Simulation summary

Calculations on Cs2TaOI4Br in I4mm with r²SCAN+D3(BJ)-ATM yield a computed Eg^dir of 1.496 eV.

Calculations on Cu2CdGeSe3Te in Cm with HSE yield a computed Eg^dir of 0.813 eV and a directionally averaged hole effective mass (harmonic mean) of 0.236 mₑ.

With r²SCAN, we obtain for zabuyelite (Li2CO3) a computed Eg^dir of 5.972 eV. When it is measured, the optical gap is 7.5 eV (roughly, between 7.1 and 7.6 eV by the onset's assumed shape, at 295 K, by reflection electron energy loss spectroscopy).

With GW (G₀W₀@r²SCAN), we obtain for cubic TaBiSr2O6 in Fm-3m, no. 225 a computed Eg^dir of 3.425 eV.

Calculations on trigonal TiSi2C3 in P3m1, no. 156 (at 5 GPa) with WC yield a computed Eg^dir of 1.207 eV.

Calculations on orthorhombic SnSiO4 in Cmmm, no. 65 (-4.5% biaxial strain in the (001) plane) with HSE yield a computed Eg^dir of 4.947 eV.

Calculations on Rb2MgGeTe4 in I-42m (-1.6% biaxial strain in the (100) plane) with HSE yield a computed Eg^dir of 1.738 eV.

With GGA-PBEsol, we obtain for monoclinic In3AsS3 in Cm, no. 8 (+1.5% uniaxial strain along [001]) a computed Eg^dir of 0.295 eV.

Calculations on trigonal Zn2MgS3 in P3m1, no. 156 (on the lattice of MgCd2S3) with HSE yield a computed Eg^dir of 2.761 eV.

With M06-SX, we obtain for In3AlSb4 in Pmm2 a computed Eg^dir of 0.806 eV.

With rev-vdW-DF2, we obtain for MgB2GeN4 in I-42m (-1.2% uniaxial strain along [100]) a computed Eg^dir of 3.241 eV.

With GLLB-SC, we obtain for kesterite-type ZnCu2GeS4 (+3% biaxial strain in the (110) plane, other dimensions held) a computed Eg^dir of 1.686 eV. When unstrained ZnCu2GeS4 (I-4) is measured, the band gap is 2.07 eV (300 K, optical transmission).

With HSE06+D3(BJ), we obtain for monoclinic H4SnN2F2 in C2/m, no. 12 a computed Eg^dir of 4.881 eV.

With DD-r²SCANH, we obtain for tetragonal Al2GaInP4 in P-42m, no. 111 (+1.6% uniaxial strain along [001]) a computed Eg^dir of 2.334 eV.

Calculations on CdSiAsP in I212121 (on the lattice of ZnSiAsP) with DD-r²SCANH yield a computed Eg^dir of 2.099 eV.

Calculations on monoclinic Ga2AlAg3O6 in C2/m, no. 12 with GW (G₀W₀@r²SCAN) yield a computed Eg^dir of 2.536 eV.